Calculated properties

According to hybrid DFT (HSE06), Sn6SiO8 [P63mc] has a volume per atom of 18.5 Å³/atom. Experimentally, it has a volume of 18.77 Å³/atom (diffraction).
At the DFT (r2SCAN) level, kagome iron monostannide shows a volume per atom of 18.4 Å³/atom. When it is measured, the volume is 18.15 Å³/atom (diffraction).
At the DFT (r2SCAN) level, YZrN2 [P4/nmm] shows a volume per atom of 13.2 Å³/atom.
According to DFT (r2SCAN), Li3Zn4SbS8 [P-4] has a volume per atom of 20.5 Å³/atom.
According to DFT (r2SCAN), BaCo3N2 [P-3m1] has a volume per atom of 17.8 Å³/atom.
At the DFT (r2SCAN) level, Hf5BSb3 [P63/mcm] shows a volume per atom of 19.4 Å³/atom.
At the r²SCAN+rVV10 level, mercury telluride [P6222] shows a volume per atom of 31.0 Å³/atom. Experiment gives HgTe (F-43m) a volume of 34.01 Å³/atom (diffraction).
At the DFT (r2SCAN) level, Na2CaCl4 [Pbam] shows a volume per atom of 24.6 Å³/atom.
At the r²SCAN+U level, Ba3Ti2O7 [I4/mmm] shows a volume per atom of 14.3 Å³/atom.
At the DFT (r2SCAN) level, Be2GaGeSiN5 [P21] shows a volume per atom of 9.3 Å³/atom.
At the DFT (r2SCAN) level, TiW [Pm-3m] shows a volume per atom of 15.8 Å³/atom.
At the vdW-DF3-opt2 level, bismuth selenide [P321] shows a volume per atom of 30.2 Å³/atom. Experimentally, Bi2Se3 (R-3m) has a volume of 28.38 Å³/atom (diffraction).
At the r²SCAN+rVV10 level, InNbO3 [R-3] shows a volume per atom of 16.8 Å³/atom.
According to DFT (r2SCAN), orthorhombic platinum silicide [Pnma] has a volume per atom of 15.1 Å³/atom. Experiment gives PtSi (Pnma) a volume of 14.95 Å³/atom (diffraction).
At the DFT (PBEsol) level, MgIn4Te4 [R-3m] shows a volume per atom of 29.5 Å³/atom.
At the DFT (r2SCAN) level, CrZn12 [Im-3] (spin polarisation off) shows a volume per atom of 14.6 Å³/atom.
At the DFT (r2SCAN) level, alpha-thorium dicarbide [C2/c] shows a volume per atom of 15.7 Å³/atom. In experiments on it, the volume is 14.69 Å³/atom (diffraction).
According to r²SCAN+U, Ba3Fe2O6 [I4/mmm] has a volume per atom of 15.6 Å³/atom.
According to DFT (r2SCAN), LiZn2Ta2F15 [P3c1] has a volume per atom of 12.7 Å³/atom.
At the HSE06+D3 level, ordered Al2Ge0.5Si0.5Te [I-42m] shows a volume per atom of 25.5 Å³/atom.
At the r²SCAN+D4 level, LaC9 [P-3m1] shows a volume per atom of 10.4 Å³/atom.
At the r²SCAN+rVV10 level, BaSiP2 [I4/mcm] shows a volume per atom of 23.2 Å³/atom.
At the DFT (r2SCAN) level, NaCuHfSe3 [P21/m] shows a volume per atom of 22.3 Å³/atom. Experiment gives NaCuHfSe3 (Pnma) a volume of 22.00 Å³/atom (diffraction).
At the DFT (r2SCAN) level, Gd2HfO5 [Pnma] shows a volume per atom of 14.7 Å³/atom.